How well do first-principles methods describe spinel CdIn2S4?

Lattice constant a. Experiment gives 10.797 Å and 10.854 Å (powder X-ray diffraction). Calculations give 11.05 Å with rVV10, 11.14 Å with RPBE, 10.92 Å with r2SCAN, 10.75 Å with LDA, 10.8 Å with HSEsol, 10.78 Å with HSE06+D3, 11.07 Å with BEEF-vdW, 10.85 Å with revPBE+D3, 10.9 Å with PBE0, 10.9 Å with HSE06, 10.88 Å with vdW-DF-cx, 10.85 Å with PBEsol, 11.07 Å with B3LYP and 10.92 Å with vdW-DF3-opt2.

Electronic dielectric constant. Experiment gives 6.5. Calculations give 6.31 with B3LYP, 7.19 with RPBE, 7.15 with PBE+D3, 6.03 with PBE0, 6.36 with r2SCAN, 6.34 with r2SCAN+D3, 7.22 with revPBE, 7.3 with PBE, 6.08 with HSE06, 7.37 with PBEsol, 7.51 with LDA, 5.75 with r2SCAN0, 6.03 with HSE06+D3 and 7.85 with BLYP.

Static dielectric constant. Measurements give 17. Calculations give 13.4 with PBEsol, 14.8 with revPBE, 12.6 with r2SCAN, 12.5 with HSE06, 12.9 with revPBE+D3, 14.3 with PBE, 11.9 with r2SCAN0, 13.3 with PBE+D3, 12.2 with r2SCANh, 13.2 with LDA, 12.3 with r2SCAN+rVV10, 12.4 with PBE0, 15 with RPBE and 12.4 with r2SCAN+D4.